Simulation summary

Formula, Space group, System, expt., Theory, Remark, Computed bandgap energy [eV]
Cr3Ge, "Fm-3m, cubic", -, "Cr3Ge (A15, Pm-3n): band gap = 0 eV (a metal, no gap)", HSE, -, 0.00
CdLaAu2Zn2, P-3m1, +1.5% uniaxial strain along [11-20], -, r²SCAN, -, 0.00
C2N2Te, "Cmce, orthorhombic", 4.5 GPa, -, HSE06+D3, -, 3.74
PbCaLi2Cl6, "R3, rhombohedral", [0001] axis strained uniaxially by +3%, -, GGA-PBEsol, -, 4.10
V3Si (trivanadium silicide), "I-4, tetragonal", same cell size and shape as Nb3Si, "unstrained V3Si (Pm-3n): band gap = 0 eV (a metal, no gap)", HSE, -, 0.00
LuCs3F6, "Fm-3m, cubic", same cell size and shape as Cs3ScF6, -, HSE, -, 7.66
CsCl-type ZnYb, -, -, -, HSE, -, 0.00
FeCo4Ni, P6/mmm, -, -, HISS, -, 0.00
CaCu4In, F-43m, at 2 GPa, -, r2SCAN+rVV10, -, 0.00
Sb4O2S2TeSe, "P1, triclinic", -, -, LC-ωPBE, -, 5.57
RuFeNb6, "Pm-3, cubic", -, -, DFT-LDA, -, 0.00
Al4RhIr2, "R-3m, rhombohedral", -, -, GGA-PBEsol, -, 0.00
CdZnGe2P2As2, "C2, monoclinic", +1.5% [010]/[100] shear strain, -, r²SCAN, -, 0.81
In3Ga2As2Sb3, Cm, on the lattice of In3Al2As2Sb3, -, GGA-PBEsol, -, 0.00
Ga2STe2, "Imm2, orthorhombic", "(100) biaxial strain, ε = +0.75%", -, DSH, -, 2.70
Bi3Ba6N2, "I4/mmm, tetragonal", -, -, vdW-DF2, -, 0.00
Na2ScBiSe2S2, P2/m, -, -, LC-ωPBE, -, 6.74
HfS2Br2, "C2/m, monoclinic", "ε_biax = +4.5% in the (001) plane, all other strains zero", -, HSE06+D3, -, 2.51
D022 niobium trialuminide, "I4/mmm, tetragonal", "(110) biaxial strain, ε = -2%", "unstrained NbAl3 (tI8 (Al3Ti type), I4/mmm): band gap = 0 eV (a metal, no gap)", HISS, -, 0.00
Ag2CoSiTe4, I-4, -, -, HSE, not the ground state, 1.40
RhIr2S8, "P-1, triclinic", -, -, rMS-RPBEl, -, 0.00
IrCo2AgAl4, R-3m, -, -, MS-B86bl, -, 0.00
TiMo3SSe7, Cm, at 1 GPa, -, r2SCAN+rVV10, -, 0.00
BiIn2Cu2Co2Sb, "P1, triclinic", -, -, HSE, -, 0.00